formula	symmetry	system	method	remark	result	experiment
AgIn4AlSe8	P-42m, tetragonal	neutral V_{Se} (next to 1 Al and 2 In), 28-atom cell, from the pure elements	r2SCAN+D4	-	formation energy 2.40 eV	-
tristrontium aluminate	I4/mmm, tetragonal	-	rigid-ion Morse (force field)	-	elastic constant C44 51.04 GPa; Poisson's ratio (Hill average) 0.364; longitudinal speed of sound in a polycrystal 5.926 km/s; transverse speed of sound in a polycrystal 2.739 km/s; elastic Debye temperature 390.1 K	-
silver difluoride	Immm, orthorhombic	-	r2SCAN+D3(BJ)	-	volume 13.7 Å³/atom	AgF2 (Pbca): volume 13.59 Å³/atom (diffraction)
Sc3Pd2	R-3, rhombohedral	W_{Sc} (10-fold site), 1 in 18	DFT-r2SCAN	-	density of states within about 0.4 eV of the Fermi level 0.963 states/eV per atom	-
Hf4InTe8	R-3m	neutral Hf vacancy (site 1 of 2), 26-atom cell	optB88-vdW	-	density of states within about 0.4 eV of the Fermi level 0.317 states/eV per atom	-
FeCoHfSi2	I-4m2	(100) surface, 3.8 Å film	DFT-HSE06	doubtful: it includes the strain energy of another functional's geometry	surface energy 1.80 J/m2	-
TaGeSb	P4/nmm, tetragonal	-	PET-OMAD-S (machine-learned potential)	-	bulk modulus 132 GPa	-
niobyl arsenate	P4/n, tetragonal	Sn_{Nb}, 1 in 4	TASK	doubtful: the cell's symmetry or starting geometry may have kept it from a lower structure	theoretical gap between filled and empty levels 0.000 eV	-